Simulation summary

DFT (PBEsol) predicts that W4Ta2C3N3 [No. 8] has a V/N of 10.4 Å³ per atom.

In experiments on SnAuSc (F-43m), the volume is 22.04 Å³/atom (diffraction). r2SCAN+rVV10 gives half-Heusler SnAuSc [No. 216] a V/N of 22.2 Å³ per atom.

PET-OMat-S (machine-learned potential) gives ZnCo [No. 191] a V/N of 14.5 Å³ per atom.

PBE+D3(BJ) predicts that Bi2SSeTe [No. 160] has a V/N of 29.0 Å³ per atom.

Experimentally, Si (Fd-3m) has a volume of 20.02 Å³/atom (298 K, diffraction). DFT (r2SCAN) predicts that c-elemental silicon has a V/N of 20.2 Å³ per atom.

DFT (PBEsol) predicts that Sn5SeTe4 [No. 166] has a V/N of 30.1 Å³ per atom.

When CuBr (F-43m) is measured, the volume is 23.09 Å³/atom (diffraction). PET-MAD-S 1.6+D3(BJ) (machine-learned potential) gives γ-copper monobromide a V/N of 22.1 Å³ per atom.

DFT (r2SCAN) predicts that AgW2 [No. 69] has a V/N of 16.3 Å³ per atom.

DFT (PBEsol) gives Zr4Nd3LaO14 [No. 166] a V/N of 13.7 Å³ per atom.

Measurements on LiCl (Fm-3m) find a volume of 17.00 Å³/atom (diffraction). DFT (r2SCAN) gives rock-salt LiCl [Fm-3m] a V/N of 16.7 Å³ per atom.

DFT (PBE) predicts that Ga2Zn3O6 [No. 8] has a V/N of 11.6 Å³ per atom.

DFT (PBEsol) gives ZnCd3O4 [Pm-3m] a V/N of 12.2 Å³ per atom.

Measurements on PbS (Fm-3m) find a volume of 26.15 Å³/atom (diffraction). DFT (r2SCAN) gives rocksalt lead monosulfide a V/N of 26.4 Å³ per atom.

PBE+D3(BJ) gives Mo2SSe2Te [No. 11] a V/N of 20.6 Å³ per atom.

DFT (PBEsol) predicts that TlSbPBr [No. 160] has a V/N of 27.4 Å³ per atom.

DFT (PBE) gives Cd5SeTe4 [No. 8] a V/N of 34.9 Å³ per atom.

DFT (PBEsol) gives CdMg2O3 [No. 139] a V/N of 10.8 Å³ per atom.

DFT (PBE) gives AuAg2 [P-3m1] a V/N of 17.8 Å³ per atom.

In experiments on GdVO4 (I41/amd), the volume is 13.86 Å³/atom (293 K, diffraction). CHGNet 0.3.0 (machine-learned potential) gives zircon-type gadolinium orthovanadate a V/N of 14.2 Å³ per atom.

When Au3Li (Pm-3m) is measured, the volume is 15.68 Å³/atom (diffraction). SevenNet-l3i5 (machine-learned potential) predicts that Au3Li [No. 221] has a V/N of 16.9 Å³ per atom.

Experiment gives C (Fd-3m) a volume of 5.67 Å³/atom (diffraction). SevenNet-0 (machine-learned potential) predicts that cubic diamond (carbon) has a V/N of 5.7 Å³ per atom.

As measured, InKTe2 (I4/mcm) has a volume of 33.78 Å³/atom (296 K, diffraction). PBEsol+D3(BJ) gives InKTe2 [No. 140] a V/N of 30.6 Å³ per atom.

PET-OMat-S (machine-learned potential) predicts that Sr2Li2CTe [No. 31] has a V/N of 23.3 Å³ per atom.

In the lab, TiB2 (P6/mmm) shows a volume of 8.55 Å³/atom (diffraction). DFT (r2SCAN) predicts that AlB2-type titanium diboride [No. 191] has a V/N of 8.5 Å³ per atom.